Crystal & Space group & System & Functional & Remark & Volume [Å^3/atom] & experiment \\
\hline
IrMn$_7$ & I4/mmm & - & SevenNet-0 (machine-learned potential) & - & 11 & - \\
Zr3SiSe & Cmcm & +0.8% biaxial strain in the (001) plane & MACE-MPA-0 (machine-learned potential) & - & 21 & - \\
Mo$_2$Ti$_3$ & R$\bar{3}$m & - & DFT (PBEsol) & - & 16 & - \\
Al$_4$NbTi & F$\bar{4}$3m & - & rev-vdW-DF2 & - & 16 & - \\
wurtzite ZnO & P63mc & -2.25% biaxial strain in the (10-10) plane & DFT (PBEsol) & - & 12 & unstrained ZnO (P63mc): volume 11.80 Å³/atom (diffraction) \\
CdIn2GeO6 & R-3 & - & DFT (PBEsol) & - & 12 & - \\
thortveitite-type Ge$_2$O$_7$Sc$_2$ & - & +1.5% (100) biaxial strain & r2SCAN meta-GGA & - & 13 & - \\
Al$_2$Au$_2$Se$_3$Te & C2 & - & SevenNet-0+D3(BJ) (machine-learned potential) & doubtful: it relaxed to a cell whose proportions differ from the given one's by over 8% & 24 & - \\
rock-salt NZr & - & - & MACE-MPA-0 (machine-learned potential) & - & 12 & volume 11.99 Å³/atom (diffraction) \\
CaZnSi & Imma & - & SG4 & - & 18 & - \\
C$_4$GeSi$_5$ & I$\bar{4}$m2 & - & r2SCAN meta-GGA & - & 12 & - \\
Sn3GeC2Pb2 & R3m & - & r2SCAN meta-GGA & - & 24 & - \\
CaCdSe$_2$ & R$\bar{3}$m & - & PBEsol+D3(BJ) & - & 23 & - \\
Cd$_2$SSeTeZn & Imm2 & - & Stillinger-Weber (force field) & - & 27 & - \\
InGaAl3As5 & Imm2 & - & SevenNet-0 (machine-learned potential) & - & 25 & - \\
zinc-blende SeZn & - & -3% strain applied along the [111] axis & GAM & - & 24 & unstrained SeZn (F-43m): volume 22.76 Å³/atom (diffraction) \\
GaSb & Cmc2$_1$ & - & HSE06 hybrid DFT & - & 29 & - \\
L21 AlCo$_2$Ta & - & - & SevenNet-0 (machine-learned potential) & - & 13 & - \\
Pt3VSe2Te6 & P3m1 & - & r²SCAN+rVV10 & - & 25 & - \\
B2NP & Pmn21 & - & r2SCAN meta-GGA & - & 9 & - \\
CoIrSc$_8$ & P$\bar{1}$ & - & DFT (PBEsol) & - & 20 & - \\
S$_4$SnW & P$\bar{6}$m2 & - & vdW-DF-cx & - & 20 & - \\
Ge$_2$O$_8$TiZr & Immm & - & PET-OMAD-S (machine-learned potential) & - & 11 & - \\
Ca$_2$O$_8$Pb$_3$ & C2/m & at p = 10 GPa & MACE-MPA-0+D3(BJ) (machine-learned potential) & - & 14 & - \\